r2SCAN meta-GGA run on NbMo₂O₈ (P3̄m1) finished: mean atomic volume = 16 A^3/atom
r2SCAN meta-GGA run on Ti5Ga3 (I4/mcm) finished: mean atomic volume = 16 A^3/atom [expt.: Ti5Ga3 (P63/mcm): volume 16.55 Å³/atom (diffraction)]
r²SCAN+rVV10 run on NaInSe₂ (R3̄m) finished: mean atomic volume = 24 A^3/atom [expt.: volume 23.79 Å³/atom (diffraction)]
r²SCANh run on Ca₇Pd₈InTe₈O₄₈ (P1) finished: mean atomic volume = 13 A^3/atom
r²SCAN+rVV10 run on V₂O₃(OH)₂ (C2/m) finished: mean atomic volume = 9 A^3/atom
r2SCAN meta-GGA run on Ti₂ON (P4/mmm) finished: mean atomic volume = 10 A^3/atom
r2SCAN meta-GGA run on Heusler Ni2ZrGa (Fm-3m) finished: mean atomic volume = 14 A^3/atom [expt.: volume 14.21 Å³/atom (diffraction)]
r2SCAN meta-GGA run on Ta₂₄W₇Bi (Fm3̄m) finished: mean atomic volume = 18 A^3/atom